DFT results

revPBE gives Rb4Ge(P2Se6)2 in #29 (remark: it relaxed far from the starting structure) a theoretical Eg of 1.6 eV. In the lab, Rb4Ge(P2Se6)2 (orthorhombic) shows a band gap of 2.0 eV.
r2SCAN+D3 predicts that InP has a frequency of the highest optical mode at Γ with LO–TO splitting of 343 cm⁻¹ and an ωLO(Γ) of 343 cm⁻¹. Measurements on InP (F-43m) find a zone-centre LO phonon of 345 cm⁻¹ (bulk reference value).
r2SCAN+D3 gives spinel CdCr2O4 in Fd-3m a cell length a of 8.583 Å. In experiments on it, a = 8.567 Å (spinel).
r2SCAN+D3 gives c-BN a static dielectric constant κ of 7. Measurements on it find a static permittivity of 7.1 (300 K, infrared reflectivity).
DFT-PBEsol predicts that TbFeO3 in Pnma (remark: in its own antiferromagnetic order; 4f moments left out) has a net spin moment of 0.0 μB per atom.
HSEsol gives IrO2 in #136 a spin contribution to the Ir magnetic moment of 0.40 μB.
vdW-DF-cx predicts that gray tin (Sn) has a cell length a of 6.551 Å. When it is measured, a = 6.489 Å (298 K, semiconducting form).
revPBE predicts that α-Sm in R-3m (remark: 4f moments left out) has a spin contribution to the Sm magnetic moment of 0.00 μB. In the lab, it shows an ordered moment of 0.1 μB (rhombohedral, for Sm).
HSE06+D3 predicts that geikielite (MgTiO3) in R-3 (remark: without LO-TO splitting) has an ω_max(Γ) of 746 cm⁻¹. As measured, it has a highest zone-centre phonon of 714 cm⁻¹ (powder, 293 K, Raman spectroscopy).
AM05 predicts that AlTi4N3 in P63/mmc (remark: without LO-TO splitting) has an ω_max(Γ) of 622 cm⁻¹. Experiment gives it a highest zone-centre phonon of 592 cm⁻¹ (300 K, Raman scattering).
PET-OMat (a learned potential that was trained on PBE), at its own relaxed structure and not DFT's predicts that Lu5Si3 in #193 has a heat of formation of -0.7 eV per atom.
DFT (LDA) predicts that fcc YH2 has an atomic volume of 11 Å3/atom. When YH2 (Fm-3m) is measured, the volume is 12.02 Å³/atom (diffraction).